{"compound": "Pb3SnAl2Fe6", "space_group": "Imm2", "system": "at 9 gigapascals", "method": "HSEsol", "magnetization M [μB per atom]": 1.21}
{"compound": "AgTi2", "space_group": "Fmmm", "method": "HISS", "electronic DOS in a window of about ±0.4 eV centered on the Fermi energy [states/eV per atom]": 0.400}
{"compound": "4Hc-TaSe2", "space_group": "P63mc", "system": "biaxially strained by +1% in the (0001) plane", "expt.": "unstrained TaSe2 (P63/mmc): band gap = 0 eV (a metal, no gap)", "method": "HLE17", "computed VBM–CBM gap [eV]": 0.00}
{"compound": "ordered Ga0.25Al0.75Sb0.25P0.25As0.5", "space_group": "Imm2", "system": "100% unlike-species pairs, Imm2 ordering", "method": "GFN1-xTB (tight binding)", "energy relative to the Amm2 ordering [meV atom⁻¹]": -3.849}
{"compound": "NiMg2O3", "space_group": "P-3m1", "method": "rigid-ion Morse (force field)", "polycrystalline shear modulus in the Voigt-Reuss-Hill approximation [GPa]": 105.6, "Hill-averaged Young's modulus [GPa]": 264.1, "elastic tensor component C11 [GPa]": 319.0, "elastic tensor component C12 [GPa]": 106.3, "elastic tensor component C13 [GPa]": 103.6, "elastic tensor component C33 [GPa]": 321.4}
{"compound": "SnPb3SeTe2S", "space_group": "Pmm2", "system": "biaxially strained by -0.8% in the (001) plane", "method": "rMS-RPBEl", "remark": "doubtful: the gap is so narrow that the bands may be crossed or inverted", "computed smallest direct gap [eV]": 0.114}
{"compound": "Co3Ca2As4", "space_group": "P4mm", "method": "r2SCAN meta-GGA", "electronic DOS in a window of about ±0.2 eV centered on the Fermi energy [states/eV per atom]": 0.454, "DOS spin polarization near EF [%]": 5.98, "max. atomic spin moment ms [Bohr magnetons]": 0.738}
{"compound": "Cu4AgRu2", "space_group": "R3m", "method": "OFR2", "computed VBM–CBM gap [eV]": 0.00}
{"compound": "CuGaF4", "space_group": "P-43m", "system": "at 4 GPa", "method": "r2SCAN meta-GGA", "remark": "doubtful", "volume [Å³/atom]": 13.7}
{"compound": "PdPtSe3S", "space_group": "P-1", "system": "42% unlike-species pairs, P-1 ordering", "method": "rev-vdW-DF2", "remark": "doubtful: it relaxed to a cell whose proportions differ from the given one's by over 8%", "volume [Å³/atom]": 21.7}
{"compound": "Cu7TlO4", "space_group": "C2/m", "method": "rSCAN", "hole effective mass (harmonic mean over directions) [m_e]": 0.507}
{"compound": "AlGa4NP4", "space_group": "R3m", "system": "-1.5% biaxial strain in the (0001) plane", "method": "GFN1-xTB (tight binding)", "volume [Å³/atom]": 20.0}